First-principles data

r2SCAN meta-GGA gives AlB2-type YB2 [P6/mmm] an elastic-constant Debye temperature T_D of 795.4 K.

rev-vdW-DF2 gives SnPbSeTe [Pmn21] (remark: doubtful: the k-points may have missed a band edge, or a crossing of bands) an electron effective mass m* of 0.17 m_0.

GFN1-xTB (tight binding) predicts that Ti4NbN5 [C2/m] has a V/N of 8.6 Å3/atom.

DFT (PBE) predicts that NbTaO₅ [I4mm] has a V/N of 19.1 Å3/atom.

DFT (PBEsol) gives Zn₃CdS₄ [P3m1] (uniaxial [11̄00] strain of +2.4%) a unit cell dimension a of 3.915 Å, a length of lattice vector c of 12.68 Å, a D_calc of 4.383 g/cm^3, a ⟨d_NN⟩ of 2.341 Å, a shortest bond length from S to its first coordination sphere of 2.310 Å and a d_max from S to its first coordination shell of 2.508 Å.

PBE+D3(BJ) predicts that Hf2TaS5Se [P3m1] (+3% uniaxial strain along [1-100]) has an average transverse strain of -0.508 %.

vdW-DF2 predicts that NbVCSi [R3m] has a DOS near E_F (about ±0.2 eV) of 0.908 states/eV per atom and a mean carrier speed at the Fermi energy of 3.445 10⁵ m/s.

HSE06@PBE predicts that GaB₂N₂P [P3m1] (under an applied pressure of 15 GPa) has a calculated energy gap of 1.15 eV.

HSE06@PBE predicts that inverse spinel SnMg₂O₄ [Imma] has a calculated energy gap of 4.16 eV.

As measured, Fe (Im-3m) has a C12 of 136 GPa (bcc, single crystal, 300 K, adiabatic), a C44 of 116 GPa (bcc, 250 K), an ordered moment of 2.18 μB (for Fe, spin moment, 3d plus 4s, neutron diffraction), a Poisson's ratio of 0.29 (α, bcc), a longitudinal speed of sound of 5950 m/s (polycrystal, electrolytic) and a transverse speed of sound of 3.24 km/s (α, 298 K). optB88-vdW gives alpha-Fe an elastic stiffness coefficient c12 of 149.2 GPa, an elastic stiffness coefficient c44 of 104.5 GPa, a maximum local spin moment of 2.116 μB, a polycrystalline Poisson's ratio ν (Hill average) of 0.304, a longitudinal acoustic velocity (polycrystalline average) of 6.130 km s⁻¹ and a speed of sound (shear waves, polycrystal) of 3.254 km s⁻¹.

When unstrained Ta2O5 (Pmmm) is measured, the volume is 12.73 Å³/atom (diffraction). PET-OMAD-S (machine-learned potential) predicts that Ta₂O₅ [Cmmm] ((001) biaxial strain, ε = -3%) has a V/N of 13.0 Å3/atom.

DFT (PBE) predicts that CoFe₆ [C2/m] has a near-E_F spin polarization of 22.55 % and a maximum local spin moment of 2.474 μB.

MACE-MPA-0 (machine-learned potential) gives InSc₂N₃ [P4/mmm] (uniaxial [001] strain of +4.5%) (remark: without LO-TO splitting) a highest-frequency Γ mode without LO–TO splitting of 511 cm^-1.

DFT-LDA gives Al₃Zr₃C₅ [P6₃/mmc] a DOS near E_F (about ±0.4 eV) of 0.096 states/eV per atom.

DFT (PBEsol) predicts that ZrTi₂Pb₃O₉ [P4/mmm] has a directional harmonic mean hole mass ⟨1/m_h*⟩⁻¹ of 0.419 m_0.

r2SCAN meta-GGA gives WMoO₆ [P4/mmm] ((001) biaxial strain, ε = +1%) (remark: without LO-TO splitting) a highest-frequency Γ mode without LO–TO splitting of 962 cm^-1.

Experimentally, ZrSiO4 (phase not stated) has an electronic permittivity of 3.8 (from refractive index squared). Experimentally, ZrSiO4 (zircon, I41/amd) has a refractive index of 1.92 (at 589 nm, 298 K) and a size of the birefringence of 0.06 (at 589 nm, uniaxial positive). DFT (PBEsol) gives ZrSiO₄ [F4̄3m] a lowest zone-centre optic mode frequency (negative when imaginary) of 49.05 cm^-1, an average high-frequency dielectric constant of 2.317, a directionally averaged long-wavelength refractive index of 1.522 and an optical anisotropy Δn (n_e − n_o) of 0.000.

DFT (PBEsol) predicts that BaZnF4 [R-3m] (at 5 GPa) has a unit cell dimension a of 4.039 Å, a D_calc of 5.506 g/cm^3, a ⟨d_NN⟩ of 2.190 Å, a shortest bond length from Ba to its first coordination sphere of 2.547 Å, a d_max from Ba to its first coordination shell of 2.561 Å and a ΔV/V_0 of -5.493 %.

HSE06@PBE gives AlGa₅N₆ [P3m1] a calculated energy gap of 3.03 eV.

DFT (PBEsol) predicts that MnCd₂S₃ [Imm2] (uniaxial [010] strain of +1.5%) has a V/N of 23.3 Å3/atom.

DFT (PBEsol) gives a sheet of ScGe2SbSe5 (-3% biaxial strain in its plane) a strain energy of 15.59 meV/atom and an average in-plane stress (tensile positive) of -5.810 N/m.

Experiment gives LaOCl (P4/nmm) a volume of 19.47 Å³/atom (293 K, diffraction). AM05 gives LaOCl [P4/nmm] a V/N of 19.2 Å3/atom.

rVV10 gives Bi₂Ba₂Te₅ [P3̄m1] (remark: without LO-TO splitting) a highest-frequency Γ mode without LO–TO splitting of 103 cm^-1.

DFT (PBE) gives Co₆TiGe₃Si₃ [P3m1] ((0001) biaxial strain, ε = -1%) a DOS near E_F (about ±0.4 eV) of 0.745 states/eV per atom, a near-E_F spin polarization of -1.19 %, a maximum local spin moment of 0.281 μB, a strain energy of 2.591 meV/atom and a direction-averaged in-plane stress σ_ip (positive for tension) of -3.525 GPa.

When unstrained Pd3Tl (D023, I4/mmm) is measured, a = 4.117, c = 15.274 Å. DFT (PBEsol) gives ZrAl3-type Pd3Tl [I4/mmm] (+1% biaxial strain in the (110) plane) a unit cell dimension a of 4.099 Å, a length of lattice vector c of 15.48 Å, a D_calc of 13.37 g/cm^3, a ⟨d_NN⟩ of 2.814 Å, a shortest bond length from Pd to its first coordination sphere of 2.810 Å and a d_max from Pd to its first coordination shell of 2.929 Å.

DFT (PBEsol) gives GaAlNBi [Pmm2] a V/N of 19.4 Å3/atom.

DFT (PBE) gives a 2D slab of Ga₆TeS₂Se₃ a calculated smallest valence-to-conduction band gap at the same k-point of 2.050 eV.

DFT (PBEsol) gives Ga6AlP3As4 [R3m] a V/N of 21.6 Å3/atom.

PBE+D3(BJ) predicts that WSSe [Cm] (-1.6% biaxial strain in the (100) plane) has a V/N of 18.2 Å3/atom.

DFT-LDA gives BiInZnNi [P3m1] ((0001) biaxial strain, ε = +1%) a V/N of 19.5 Å3/atom.

DFT (PBEsol) predicts that MgZnO2 [P4/mmm] (-4.5% uniaxial strain along [100], other dimensions held) has a ⟨d_NN⟩ of 2.077 Å, a shortest bond length from Mg to its first coordination sphere of 2.077 Å and a d_max from Mg to its first coordination shell of 2.119 Å.

Experiment gives InAgTe2 (I-42d) a formation enthalpy of -115.1 kJ/mol, or -0.2982 eV/atom (powder, 298 K, solid-state EMF at 420-489 K). r2SCAN meta-GGA gives chalcopyrite InAgTe₂ a formation enthalpy of -0.38 eV per atom.